## Mo4SeTe7 (space group P3m1)
LDA results
formation energy per atom: -0.36 eV per atom

## TiNbAlC (space group P-6m2)
rSCAN results
DOS near E_F (about ±0.4 eV): 0.349 states/eV per atom

## ZrSn3Se8 (space group Cm)
r²SCAN+D3(BJ) results
volume: 26.3 Å³ per atom

## Rb5RhTeO2 (space group P4/mmm)
PBEsol results
frequency of the lowest Γ-point optical mode (negative values denote imaginary frequencies): 42.21 cm⁻¹

## V2Sn3Te10 (space group C2/m)
r²SCAN+D3(BJ) results
average Te-site bond length (3 nearest neighbors): 2.868 Å

## Pd5PbP (space group P4/mmm)
r²SCAN results
volume: 16.2 Å³ per atom

## GdAgSe2 (space group I4_1md)
HSE06 results
largest single-site spin moment (m_max): 6.861 μ_B

## CsKRhF6 (space group P3m1), +1.5% shear, axes [0001] and [1-100]
r²SCAN results
largest single-site spin moment (m_max): 0.749 μ_B
E_strained − E_unstrained: 0.143 meV per atom
tangential stress: 0.182 GPa

## Ag3InGa2Se6 (space group C2/m), +4.5% strain applied along the [100] axis
r²SCAN results
unit-cell edge length a: 6.953 Å
density: 6.739 g cm⁻³

## LaNiO3 (space group Imma)
PET-OMat-S (machine-learned potential) results
volume: 11.7 Å³ per atom
observed: LaNiO3 (R-3c): volume = 11.25 Å³/atom (diffraction)

## Pb3SnCd2Te6 (space group P-3m1)
vdW-DF2 results
DOS near E_F (about ±0.4 eV): 0.147 states/eV per atom

## Pb3ZrTi2O9 (space group Pm), +1.6% strain applied along the [001] axis
r²SCAN results
maximum distance from Zr to its first-shell neighbors: 2.424 Å
mean ε_trans: -0.405 %

## Ti6PdPt (space group Pm-3)
HSE06 results
calculated energy band gap: 0.00 eV

## Cd3Mg2Te5 (space group R3m), +0.8% equibiaxial strain in (0001)
r²SCAN results
electron effective mass m*: 0.13 mₑ

## MnRhAu (space group P4/nmm)
LDA (VWN) results
DOS near E_F (about ±0.2 eV): 0.962 states/eV per atom
spin polarization near the Fermi level: 11.73 %
largest single-site spin moment (m_max): 3.355 μ_B

## Cd4Se3Te (space group Cm)
vdW-DF-cx results
hole conductivity effective mass (directional harmonic mean): 0.185 mₑ

## TiPtPb (space group F-43m)
r²SCAN results
B_0: 136 GPa

## La3CuTiSe7 (space group P6_3)
PET-OMat-S (machine-learned potential) results
frequency of the lowest Γ-point optical mode (negative values denote imaginary frequencies): 44.73 cm⁻¹

## Nb3WCN2 (space group Imm2)
PET-OMAD-S (machine-learned potential) results
frequency of the lowest Γ-point optical mode (negative values denote imaginary frequencies): 101.3 cm⁻¹

## 3R graphite (C), pressurized to 4 GPa
r²SCAN+rVV10 results
unit-cell edge length a: 2.450 Å
lattice parameter c: 9.393 Å
density: 2.452 g cm⁻³
mean distance to the closest neighbouring atom: 1.414 Å
minimum first-shell distance around C: 1.414 Å
maximum distance from C to its first-shell neighbors: 1.414 Å
observed: C (hexagonal diamond (lonsdaleite, 2H), P63/mmc) at ambient pressure: density = 3.52 g/cm³ (theoretical density from lattice constants); C (β-graphite (rhombohedral, 3R), R-3m) at ambient pressure: a = 2.456, c = 10.044 Å

## Zr3TaAl2C2 (space group P-3m1)
SevenNet-l3i5 (machine-learned potential) results
volume: 16.9 Å³ per atom

## SiN2 (space group Pa-3), -2.4% strain applied along the [001] axis
HSE06+BSE results
BSE refractive index at 589 nm: 2.324

## MgAg2ZrSe4 (space group I-4), +1.2% equibiaxial strain in (001)
rMS-RPBEl results
remark: doubtful
electron effective mass m*: 0.69 mₑ

## Au5Cd (space group P-62m)
SevenNet-l3i5 (machine-learned potential) results
volume: 18.5 Å³ per atom

## Ag7Ni2 (space group Fmmm)
WC results
remark: doubtful: it includes the strain energy of another functional's geometry
energy difference ΔE with respect to the I4/mmm phase: 20.37 meV per atom

## MoTlOF2 (space group P4/mmm), P4/mmm configuration
HSE06 results
remark: doubtful: the k-mesh, or the interpolation on it, may be too coarse
DOS near E_F (about ±0.4 eV): 0.166 states/eV per atom
spin polarization near the Fermi level: -0.21 %
largest single-site spin moment (m_max): 0.643 μ_B

## MgAl2P2 (space group P6_3/mmc)
PET-OMAD-S (machine-learned potential) results
single-crystal elastic constant C44: 27.92 GPa
VRH Poisson's ratio: 0.269
longitudinal sound velocity v_l (polycrystalline): 7.138 km s⁻¹
speed of sound (shear waves, polycrystal): 4.014 km s⁻¹
θ_D^el: 495.4 K

## NiPdZn10 (space group Imm2)
PBEsol results
volume: 13.3 Å³ per atom

## Sc3SiS2 (space group Immm), +1% biaxial strain in the (001) plane
r²SCAN+D3(BJ) results
volume: 18.6 Å³ per atom

## La2Rh3Hg (space group R-3m)
PBEsol results
DOS near E_F (about ±0.2 eV): 0.700 states/eV per atom
Voigt–Reuss–Hill shear modulus: 40.98 GPa
VRH-averaged elastic modulus E: 111.3 GPa
single-crystal elastic constant C11: 191.3 GPa
single-crystal elastic constant C12: 81.69 GPa
single-crystal elastic constant C13: 106.1 GPa

## AgSn2Sb (space group R-3m), -1% biaxial strain in the (0001) plane
r²SCAN results
DOS near E_F (about ±0.2 eV): 0.385 states/eV per atom
Fermi velocity averaged over the Fermi surface: 10.28 10⁵ m/s
E_strained − E_unstrained: 0.828 meV per atom
mean in-plane stress σ_∥ (positive = tensile): -0.467 GPa

## Sr6SnSiO2 (space group P4/mmm), at the lattice parameters of Ca6SnSiO2
SevenNet-l3i5 (machine-learned potential) results
single-crystal elastic constant C44: 36.82 GPa
VRH Poisson's ratio: 0.348
longitudinal sound velocity v_l (polycrystalline): 5.929 km s⁻¹
speed of sound (shear waves, polycrystal): 2.861 km s⁻¹
θ_D^el: 342.2 K